2H-AgCoO2 / PET-OMAD-S (machine-learned potential) / bulk modulus: 176 GPa
Sc4S3N (space group Pm-3m) / PET-OMAD-S (machine-learned potential) / bulk modulus: 116 GPa
cubic antiperovskite La3AlN / DFT (PBEsol) / bulk modulus: 72 GPa
rock-salt HfN (space group Fm-3m), at 12 GPa / PET-OMAD-S (machine-learned potential) / bulk modulus: 301 GPa [experiment: HfN (Fm-3m) at ambient pressure: bulk modulus 260 GPa]
Sc3PtAu2 (space group P-3m1) / DFT (PBEsol) / bulk modulus: 128 GPa
PdCuSnSb (space group P3m1) / PET-MAD-S 1.6 (machine-learned potential) / bulk modulus: 88 GPa
Heusler ScPd2Sn (space group Fm-3m) / DFT (LDA) / bulk modulus: 155 GPa
beta′-MgAg / DFT (PBEsol) / bulk modulus: 73 GPa [experiment: bulk modulus 66.2 GPa (beta', single crystal, 250 K, from single-crystal elastic constants)]